GGA-PBEsol predicts that ordered ScSe0.75S0.25 (No. 221) has a bulk modulus of 95 GPa.
SG4 predicts that WP2 (C2/m) (+1.5% uniaxial strain along [100]) has an average volume per atom of 14 Å^3/atom. Experimentally, unstrained WP2 (C2/m) has a volume of 14.60 Å³/atom (diffraction).
r²SCAN+D3(BJ) gives ordered As2Se1.5Te1.5 (No. 8) an average volume per atom of 26 Å^3/atom.
GAM predicts that Sr2Si3Al5 (No. 115) (remark: doubtful: it relaxed to a cell whose proportions differ from the given one's by over 8%) has a N(E) within ~0.2 eV of E_F of 0.409 states/eV per atom.
r2SCAN meta-GGA gives KSeO2F (P21/m) (+1.6% uniaxial strain along [100], other dimensions held) a lowest ω_opt(Γ) (< 0 if imaginary) of 47.48 cm^-1.
HSEsol gives Au3Ag4 (Immm) (+1.2% uniaxial strain along [010]) an average volume per atom of 17 Å^3/atom.
r²SCAN+SOC predicts that η-AuSn4 (No. 68) (-0.8% uniaxial deformation along [001]) has a N(E) within ~0.2 eV of E_F of 0.411 states/eV per atom, a strain energy E_s of 0.370 meV/atom and a uniaxial tensile stress (negative in compression) of -0.588 GPa.
GGA-PBEsol predicts that double perovskite Ba2CdWO6 has a computed minimum direct band gap of 3.314 eV.
HSE06 hybrid DFT predicts that InB3N2As2 (No. 156) has a computed bandgap energy of 0.0 eV.
GGA-PBEsol gives the Sc-Ag-Al compound ScAg2Al3 (No. 191) an elastic tensor component C33 of 210.5 GPa, an elastic tensor component C44 of 56.56 GPa, a Poisson's ratio (Hill) of 0.252, an isotropic aggregate V_P of 5.798 km/s, a transverse acoustic velocity v_T in polycrystalline form of 3.340 km/s and a θ_D from the mean sound velocity of 424.5 K.
B3LYP+SOC gives ZnGa2SiP4 (I-42m) an average volume per atom of 20 Å^3/atom.
TM gives Mg2AgGaTe4 (I-42m) (+4.5% uniaxial strain along [001], other dimensions held) a computed bandgap energy of 1.4 eV.
HSE06 hybrid DFT predicts that the Mo-Rh-Ga compound MoRh3Ga2 (No. 123) has a lowest ω_opt(Γ) (< 0 if imaginary) of 98.61 cm^-1.
MACE-MPA-0 (machine-learned potential) gives LaScCu2O2Te2 (No. 99) (cell parameters taken from YScCu2O2Te2) a lowest ω_opt(Γ) (< 0 if imaginary) of 50.17 cm^-1.
PBEsol+DMFT predicts that the Ti-Au-Zn compound TiAuZn (No. 99) has a maximum dynamically screened moment of a d shell in the paramagnetic state of 0.514 μB, a highest instantaneous on-site magnetic moment of the d electrons of 1.751 μB and a QP mass enhancement of 1.458.
N12 predicts that Cs2Ni2CoS4 (Fmmm) has a net magnetization of 0.1 μ_B/atom.
r2SCAN meta-GGA gives ordered Ga0.4Al0.6P0.2Sb0.8 (No. 160) a computed bandgap energy of 0.4 eV.
BLYP predicts that Nb2ReZn (P4/mmm) has a bulk modulus of 159 GPa.
SCAN predicts that the Mo-Cr-Fe compound Mo2Cr3Fe (No. 166) (P = 4 GPa) has an average volume per atom of 12 Å^3/atom.
r2SCAN meta-GGA gives MgCo2In (Fm-3m) (remark: without LO-TO splitting) a highest phonon wavenumber at q = 0 (without LO–TO splitting) of 310 cm^-1.
r2SCAN meta-GGA gives ordered Cd0.4Zn0.6S0.4Se0.6 (No. 160) (biaxial ε_∥ = -2%, (11-20) plane) an average volume per atom of 23 Å^3/atom.
HSE06 hybrid DFT predicts that CdPb3Se4 (cadmium lead selenide) (No. 221) has a transverse acoustic velocity v_T in polycrystalline form of 1.905 km/s and a θ_D from the mean sound velocity of 208.2 K.
MACE-MPA-0 (machine-learned potential) predicts that the Ag-Al compound AgAl5 (No. 123) has a formation energy of 0.0 eV per atom.
DFT-LDA gives NbTiPtSe6 (niobium titanium platinum selenide) (No. 156) (remark: doubtful: it includes the strain energy of another functional's geometry) a formation energy of -0.8 eV per atom.